Computed values

WSSe (space group Cm) was studied in HSE06+D3(BJ), where its calculated E_gap equals 1.5 eV. Experimentally, WSSe (P3m1) has an optical gap of 1.89 eV (film, 1 layer, 4 K, reflectance contrast and photoluminescence).
Within PBEsol, Sr8Sn3GeP8 (space group P1) is found to have an E_form of -0.8 eV atom⁻¹.
cubic strontium nickelate was studied in r2SCAN+rVV10 (remark: doubtful), where its max. atomic spin moment ms equals 0.892 Bohr magnetons.
BiAs5Se6Te3 (space group P3m1) was studied in r2SCAN+D3(BJ), where its E_form equals -0.1 eV atom⁻¹.
Within WC, ordered Mg0.5Cd0.5Te (space group P-4m2) is found to have an elastic stiffness constant C13 of 35.11 GPa, an elastic stiffness constant C33 of 48.94 GPa, an elastic stiffness constant C44 of 16.54 GPa, a Poisson's ratio (Voigt–Reuss–Hill average) of 0.364, an isotropic aggregate VP of 3.432 km/s and a polycrystalline transverse sound velocity of 1.589 km/s.
InGa3Al4As8 (space group C2) was studied in TM, where its calculated lowest direct bandgap equals 1.075 eV.
Within HSE06+D3(BJ), TaSeS (space group R-3m) is found to have a calculated E_gap of 0.0 eV. When TaSeS (1T, P-3m1) is measured, the band gap is 0 eV (a metal, no gap).
CuZn4O5 (space group Immm) was studied in MACE-MPA-0 (machine-learned potential), where its lowest Γ-point phonon frequency excluding acoustic modes (imaginary reported as negative) equals -139.4 cm^-1.
Ba2Li2STeF2 (space group P4mm) was studied in LDA, where its average volume per atom equals 21 Å³ per atom.
MgTaCo2 (space group Fm-3m) was studied in PBEsol, where its magnetization M equals 0.2 μ_B/atom.
Within r²SCAN, Mg2CdZnO4 (space group P3m1) (+1.2% biaxial strain parallel to (0001)) (remark: without LO-TO splitting) is found to have a highest phonon wavenumber at q = 0 (without LO–TO splitting) of 616 cm^-1.
Within MACE-MPA-0 (machine-learned potential), LiZrNiIn (space group P4/nmm) is found to have a total energy with respect to the F-43m-ordered phase of 166.8 meV per atom.